First-principles data

Crystal & Space group & measured & Theory & Result \\
\hline
wurtzite gallium monophosphide & P6$_3$mc, No. 186 & GaP (F-43m): shear modulus = 55.3 GPa (isotropic average of measured elastic constants), Young's modulus = 140 GPa & PET-OMAD-S (machine-learned potential) & G$_{VRH}$ 44.38 GPa; VRH Young's modulus 111.7 GPa; C$_{11}$ 141.3 GPa; C$_{12}$ 53.39 GPa; C$_{13}$ 34.93 GPa; C$_{33}$ 165.2 GPa \\
VZr2CN2 & P3m1 & - & PET-OMat-S (machine-learned potential) & G$_{VRH}$ 146.1 GPa; VRH Young's modulus 364.7 GPa; C$_{11}$ 428.9 GPa; C$_{12}$ 146.6 GPa; C$_{13}$ 150.5 GPa; C$_{33}$ 416.1 GPa \\
monoclinic CdCu$_4$O$_5$ & Cm, No. 8 & - & PET-OMat-S (machine-learned potential) & G$_{VRH}$ 15.65 GPa; VRH Young's modulus 44.52 GPa \\
cubic NiZn$_3$ & Pm-3m, No. 221 & - & PET-OMat-S (machine-learned potential) & G$_{VRH}$ 33.82 GPa; VRH Young's modulus 92.10 GPa; C$_{11}$ 127.2 GPa; C$_{12}$ 103.0 GPa; C$_{44}$ 65.26 GPa; Hill-averaged Poisson ratio 0.362 \\
rhombohedral InAlS$_3$ & R32, No. 155 & - & MACE-MPA-0 (machine-learned potential) & G$_{VRH}$ 29.83 GPa; VRH Young's modulus 79.89 GPa; C$_{11}$ 129.9 GPa; C$_{12}$ 70.62 GPa; C$_{13}$ 52.61 GPa; C$_{33}$ 133.9 GPa \\
monoclinic In$_4$P$_3$Sb & Cm, No. 8 & - & PBEsol & G$_{VRH}$ 28.09 GPa; VRH Young's modulus 72.66 GPa; Hill-averaged Poisson ratio 0.294; Vickers hardness (empirical model) 4.241 GPa; longitudinal wave velocity of the polycrystalline aggregate 4.346 km/s; v$_t$ (polycrystal) 2.349 km/s \\
cubic indium monophosphide & F-43m, No. 216 & shear modulus = 34 GPa, Young's modulus = 92 GPa (zincblende, single crystal, 300 K, any direction within (111) plane, derived from measured elastic constants, ultrasound velocity), C11 = 101.1 GPa (298 K), C12 = 58 GPa (zincblende), C44 = 46 GPa & AM05 & G$_{VRH}$ 32.89 GPa; VRH Young's modulus 84.38 GPa; C$_{11}$ 93.51 GPa; C$_{12}$ 50.30 GPa; C$_{44}$ 43.60 GPa \\
trigonal Bi$_2$SbTe$_3$ & P3m1, No. 156 & - & PET-OMAD-S+D3(BJ) (machine-learned potential) & G$_{VRH}$ 18.21 GPa; VRH Young's modulus 48.21 GPa; C$_{11}$ 67.76 GPa; C$_{12}$ 25.30 GPa; C$_{13}$ 41.30 GPa; C$_{33}$ 59.76 GPa \\